DFT results

Q: What does HSE06 give for RuGe in Pnma (on the lattice of NiGe)?
A: The calculated band gap is 0.0 eV.
Experiment gives unstrained RuGe (B20 cubic, P213) a band gap of 0.15 eV (ceramic, electrical resistivity).

Q: What does r2SCAN give for TiHfTaGe6 in P2 (at 1.5 GPa)?
A: The calculated band gap is 0.0 eV.

Task: estimate the HSE06 result for anatase-type TaNO (-1.5% biaxial strain in the (001) plane).
Answer: calculated band gap 2.8 eV
Experimentally, unstrained TaNO (P21/c) has a band gap of 2.37 eV (powder, optical).

Q: What does optB86b-vdW give for Al2 Fe1 Y1 in Cmcm?
A: The calculated band gap is 0.0 eV.

Task: estimate the PBEsol+D3 result for Be3 Se4 Zn1 in P-43m.
Answer: calculated band gap 2.8 eV

Task: estimate the HSE06 result for Al1 Cu2 Sc1 Se4 in I-42m (+1.5% biaxial strain in the (001) plane).
Answer: calculated band gap 2.3 eV

Q: What does PBEsol give for Hf1 O4 Zn2 in Imma?
A: The calculated band gap is 2.1 eV.

Q: What does HSE06 give for Al2 Ga1 N3 in Immm?
A: The calculated band gap is 4.1 eV.
Experiment gives Al2 Ga1 N3 (alloy, P63mc) a band gap of 4.87 eV (film, optical transmittance and reflectance).

Task: estimate the HSE06 result for Cd2 Ga1 Li1 S4 in I-42m.
Answer: calculated band gap 3.1 eV

Task: estimate the HSE06 result for cobaltite (cobalt sulfarsenide).
Answer: calculated band gap 1.8 eV
When CoAsS (Pca21) is measured, the band gap is 0.75 eV (cobaltite, 298 K).

Task: estimate the revTPSS result for Bi4 S7 Sn1 in P-3m1.
Answer: calculated band gap 0.6 eV

Task: estimate the r2SCAN+rVV10 result for Ga1 Pt3 in R-3m.
Answer: calculated band gap 0.0 eV

Q: What does DD-r2SCANH+SOC give for Cd1 P2 Sr2 in Cmc21?
A: The calculated band gap is 1.9 eV.

Task: estimate the HSEsol+SOC result for Cd1 Hg3 O4 in Pm.
Answer: calculated band gap 1.3 eV

Q: What does HSE06 give for A15 V3Pd?
A: The calculated band gap is 0.0 eV.
Experiment gives V3Pd (Pm-3n) a band gap of 0 eV (A15, a metal, no gap).

Task: estimate the PBEsol result for Ga1 In1 Ti2 Zn2 in P-6m2.
Answer: calculated band gap 0.0 eV

Q: What does BEEF-vdW give for Mg2Hg4Se5S in Cm (-0.75% biaxial strain in the (100) plane)?
A: The calculated band gap is 0.3 eV.

Task: estimate the HSE06 result for As4 Cd1 Ge2 Mg1 in I-4 (at 3 GPa).
Answer: calculated band gap 1.3 eV

Q: What does r2SCAN+D3(BJ) give for H4 K1 Mg1 Rb1 in I4mm (at 15 GPa)?
A: The calculated band gap is 4.3 eV.

Task: estimate the PBEsol result for Cl4 Cs2 Yb1 in I4/mmm (+1.5% biaxial strain in the (001) plane, other dimensions held) (remark: doubtful; 4f levels left out).
Answer: calculated band gap 5.1 eV

Task: estimate the HSE06 result for As3 In5 P2 in I-4m2.
Answer: calculated band gap 0.7 eV
In experiments on As3 In5 P2 (alloy, F-43m), the band gap is 0.79 eV (film, 77 K, photoluminescence).

Task: estimate the HISS result for Ca2 Cu2 Ge1 Si1 in P-6m2 (remark: doubtful: it relaxed to a cell whose proportions differ from the given one's by over 8%).
Answer: calculated band gap 0.0 eV

Q: What does OFR2 give for Ga1 Pt1 in P63/mmc (on the lattice of PtSn)?
A: The calculated band gap is 0.0 eV.
In experiments on unstrained Ga1 Pt1 (B20, P213), the band gap is 0 eV (a metal, no gap).

Q: What does LDA (VWN) give for Y2PtZn in Amm2?
A: The calculated band gap is 0.0 eV.